Computed values

[MS0] PdIn2 (I4/mcm), -0.8% biaxial strain in the (100) plane: calculated electronic band gap = 0.00 eV
[HSE06] Zr2N2O (I4/mmm): calculated electronic band gap = 2.70 eV
[GAM] ScSF (P4/nmm), at the lattice parameters of YSF: calculated electronic band gap = 1.05 eV
[HSE06+D3(BJ)] 1T-SnSe2 (P-3m1), +3% biaxial strain in the (0001) plane: calculated electronic band gap = 1.07 eV; vs measured: unstrained SnSe2 (P-3m1): band gap 1.2 eV (300 K, optical absorption)
[rVV10] AcSCl (F-43m): calculated electronic band gap = 3.51 eV
[DD-RSH-CAM] RbKCa2P2 (P4mm): calculated electronic band gap = 2.54 eV
[HSE06] HfAgNiCu (Pmmm), on the lattice of HfRhNiCu: calculated electronic band gap = 0.00 eV
[PBEsol] ilmenite TiNiO3 (R-3) (remark: not the ground state; doubtful: two programs disagree under PBEsol): calculated electronic band gap = 0.80 eV